## GaBAs2 in R3m
LDA results
volume: 18 A^3/atom

## hafnium titanium molybdenum nitride (Hf2Ti3MoN6) in Cm, #8
r2SCAN results
volume: 10 A^3/atom

## tungsten chromium aluminum nitride (W2CrAlN2) in P4mm, #99, -1% biaxial strain in the (001) plane
SevenNet-0 (machine-learned potential) results
remark: doubtful: it relaxed to a cell whose proportions differ from the given one's by over 8%
volume: 11 A^3/atom

## lead zinc iodide (PbZnI4) in P3m1, #156, -1.2% biaxial strain in the (0001) plane
CHGNet 0.3.0+D3(BJ) (machine-learned potential) results
volume: 35 A^3/atom

## strontium titanium tin oxide (Sr3Ti2SnO9) in P4/mmm, #123, -2.4% uniaxial strain along [100]
PBE results
volume: 13 A^3/atom

## Rh-Co compound RhCo in Cmmm, #65
PET-OMat-S (machine-learned potential) results
volume: 13 A^3/atom

## Cs2ClBr in P4/mmm, +2.4% biaxial strain in the (001) plane
LDA results
volume: 35 A^3/atom

## NaCl-type TlI
PBEsol results
volume: 41 A^3/atom
measured: TlI (Pm-3m): volume 36.99 Å³/atom (diffraction)

## hexagonal close-packed Ru, at 16 GPa
GFN1-xTB (tight binding) results
volume: 13 A^3/atom
measured: Ru (P63/mmc) at ambient pressure: volume 13.57 Å³/atom (diffraction)

## ZrTi3S4Se4 in P3m1, #156
rev-vdW-DF2 results
volume: 21 A^3/atom

## Ti4C3N in Pm-3m, #221
r2SCAN results
volume: 10 A^3/atom

## hafnium titanium tantalum oxide (HfTiTa2O8) in C222, #21
MACE-MPA-0 (machine-learned potential) results
volume: 13 A^3/atom

## ZrSi3O8 in P3, #143, at 1.5 GPa
PBEsol results
volume: 17 A^3/atom

## indium silver oxide (InAgO) in Cmme, #67, at 9 GPa
PBEsol results
volume: 16 A^3/atom

## ruthenium cobalt silicide (RuCoSi4) in R-3m, #166
PBEsol results
volume: 14 A^3/atom

## yttrium boride (YB6) in Pm-3m, #221
r2SCAN results
volume: 10 A^3/atom